## TiCoCu2 (P4mm), at 3 GPa
PET-OMAD-S (machine-learned potential) results
cell volume per atom: 11.9 Å³/atom

## intermetallic YAu₂Tl (Fm3̄m), pressure: 1 GPa
DFT-LDA results
cell volume per atom: 20.2 Å³/atom

## Si3GeN4SeO (P1), +1.5% biaxial strain in the (100) plane
r2SCAN meta-GGA results
cell volume per atom: 13.4 Å³/atom

## barium strontium hafnium oxide (BaSrHf₂O₆) (P4/mmm), uniaxially strained by +1% along [010]
PBE+D3(BJ)-ATM results
cell volume per atom: 14.5 Å³/atom

## antipolar orthorhombic HfO₂
MACE-MPA-0 (machine-learned potential) results
cell volume per atom: 11.7 Å³/atom
measured: volume = 11.04 Å³/atom (diffraction)

## strontium niobium titanium oxide (Sr₂NbTiO₆) (P4/mmm), uniaxially strained by -2% along [001]
DFT (PBE) results
cell volume per atom: 12.7 Å³/atom

## Ga₄P₃F₃ (C2)
DFT (PBE) results
cell volume per atom: 17.7 Å³/atom

## BaSrZrSnO6 (P4/nmm)
MACE-MPA-0 (machine-learned potential) results
cell volume per atom: 14.7 Å³/atom

## Pb2MgF6 (P-3m1)
DFT (PBE) results
cell volume per atom: 15.7 Å³/atom

## La2TiNiO6 (P4/mmm)
MACE-MPA-0 (machine-learned potential) results
cell volume per atom: 12.2 Å³/atom

## Sb₂Se₃ (Pnma)
SevenNet-l3i5+D3(BJ) (machine-learned potential) results
cell volume per atom: 26.4 Å³/atom
measured: volume = 27.09 Å³/atom (diffraction)

## Ca₂CuSbO₄ (P4/mmm), pressure: 5 GPa
MACE-MPA-0 (machine-learned potential) results
cell volume per atom: 13.4 Å³/atom